DFT results

Calculations on Mn7FeCo16Si8 in Fm-3m with r²SCAN yield a max. atomic moment of 3.12 Bohr magnetons, a μ_0M_s of 1.37 T, a magnitude of the spin polarization at the Fermi level of 100 % and a ferromagnetic stabilization energy relative to the lowest competing magnetic order of 45 meV per magnetic atom.

Calculations on MoO in I4/mmm with r²SCAN yield a max. atomic moment of 0.53 Bohr magnetons, a μ_0M_s of 0.00 T and a ferromagnetic stabilization energy relative to the lowest competing magnetic order of -36 meV per magnetic atom.

With r²SCAN, we obtain for Cr<sub>3</sub>S<sub>4</sub> in Cmcm a max. atomic moment of 3.36 Bohr magnetons, a μ_0M_s of 1.00 T, a magnitude of the spin polarization at the Fermi level of 100 % and a ferromagnetic stabilization energy relative to the lowest competing magnetic order of 15 meV per magnetic atom. Experimentally, Cr3S4 (monoclinic, C2/m) has an ordered moment of 2.3 μB (for Cr, neutron diffraction).

With r²SCAN, we obtain for tetrataenite (NiFe) a max. atomic moment of 2.95 Bohr magnetons, a μ_0M_s of 1.84 T, a magnitude of the spin polarization at the Fermi level of 55 % and a ferromagnetic stabilization energy relative to the lowest competing magnetic order of 136 meV per magnetic atom. In the lab, NiFe (alloy, Fm-3m) shows an ordered moment of 2.6 μB (for Fe, neutron diffuse scattering). In the lab, NiFe (fcc, Fm-3m) shows a saturation magnetisation of 1.6 T.